Computed values

* trigonal Co1 Cu1 Ir1 Rh1 (#156), all spins aligned parallel: DFT (r2SCAN) computed band gap E_g 0.00 eV
* cubic Al1 Cu1 Mn1 Pt1 (#216), up-up-down-down spin configuration: DFT (PBEsol) (remark: doubtful) relative total energy (ferromagnetic start = 0) 73.86 meV per Mn atom
* Al4ZrGeSe10 (Amm2): DFT (r2SCAN) heat of formation -0.75 eV atom⁻¹
* tetragonal Co2 Mo1 Ru1 (#139): MVS DOS near E_F (about ±0.2 eV) 1.183 states/eV per atom, mean Fermi velocity ⟨v_F⟩ 2.604 10⁵ m/s
* monoclinic Cd1 Hg1 Pb1 S4 Zn1 (#8): PET-OMAD-S (machine-learned potential) lowest zone-centre optic mode frequency (negative when imaginary) 16.55 cm⁻¹
* CO (Pnma): HSE06+D3 computed band gap E_g 7.62 eV
* BaCuAlH6 (F-43m): PET-MAD-S 1.6 (machine-learned potential) V/N 11.7 Å3/atom
* tetragonal Co2 Gd3 Zn1 (#123), at the lattice parameters of Lu3Co2Zn: DFT (r2SCAN) elastic tensor component C13 80.87 GPa, elastic tensor component C33 150.4 GPa, elastic tensor component C44 47.62 GPa, highest spin moment of any atom 6.965 Bohr magnetons, isotropic Poisson ratio (VRH) 0.308, longitudinal wave speed c_L in a polycrystal 4.043 km/s
* tetragonal As1 Nb1 (#109), under +1.5% shear between [100] and [001]: DFT (PBEsol) elastic strain energy 0.791 meV per atom, shear stress component 1.142 GPa
* monoclinic ordered In0.5Al0.5S (#8): DFT (LDA) computed minimum direct energy gap 1.156 eV
* Sr2Ni3O5 (Cmmm): mBEEF DOS near E_F (about ±0.2 eV) 0.296 states/eV per atom, spin polarisation of the electronic states near the Fermi level -39.59 %, highest spin moment of any atom 0.147 Bohr magnetons
* rutile SnO2 (#136): DFT (r2SCAN) K_0 208 GPa; vs expt.: bulk modulus 218 GPa (rutile, K' assumed 7)
* Na2Li2CaBi2 (R-3m): r²SCAN+SOC electron band mass 0.06 m_e
* MnCo2Ge (Fm-3m), +1.6% biaxial strain in the (001) plane: DFT (PBEsol) DOS near E_F (about ±0.2 eV) 0.326 states/eV per atom, mean Fermi velocity ⟨v_F⟩ 4.972 10⁵ m/s, spin polarisation of the electronic states near the Fermi level 95.58 %, highest spin moment of any atom 3.010 Bohr magnetons, elastic strain energy 4.738 meV per atom, ⟨σ_∥⟩ (tension positive) 4.232 GPa; vs expt.: unstrained MnCo2Ge (Fm-3m): ordered moment 3.61 μB (for Mn, spin moment, neutron scattering)
* tetragonal Mg2 N4 Si1 Sn1 (#121), -0.5% strain applied along the [001] axis: vdW-DF2 median photon energy of the optical transitions 7.188 eV
* trigonal As1 Cl1 Te1 (#156): TASK hole effective mass (harmonic mean over directions) 0.953 m_e
* rhombohedral K1 Sb1 Se1 Te1 (#160): DFT (r2SCAN) electron band mass 0.18 m_e
* Pt2Ni3Pb4 (P3m1), -2.25% biaxial strain in the (0001) plane, other dimensions held: DFT (r2SCAN) (remark: doubtful) elastic strain energy 16.55 meV per atom
* rhombohedral Bi1 Ga1 Te2 (#166): DFT (r2SCAN) (remark: doubtful: the gap is so narrow that the bands may be inverted) electron band mass 0.16 m_e
* CsGaSe3 (Cc), +3% shear strain between [100] and [010]: DFT (r2SCAN) computed band gap E_g 2.09 eV; vs expt.: CsGaSe3 (P21/c): optical gap 2.17 eV (at an unstated temperature, by diffuse reflectance, on a powder)
* high-pressure cubic PdF2: DFT (PBEsol) computed band gap E_g 0.00 eV
* tetragonal Al4 Ru1 Ti3 (#123): hybrid DFT (HSE06) elastic tensor component C33 167.3 GPa, elastic tensor component C44 124.4 GPa, isotropic Poisson ratio (VRH) 0.274, longitudinal wave speed c_L in a polycrystal 7.101 km/s, isotropic aggregate V_S 3.960 km/s, elastic Debye temperature θ_D 528.6 K
* monoclinic Ag2 Se3 Si1 (#9), pressurized to 6 GPa: PET-MAD-S 1.6 (machine-learned potential) V/N 21.0 Å3/atom
* hexagonal Al1 Co1 Ta1 (#189): SevenNet-l3i5 (machine-learned potential) lowest zone-centre optic mode frequency (negative when imaginary) 87.07 cm⁻¹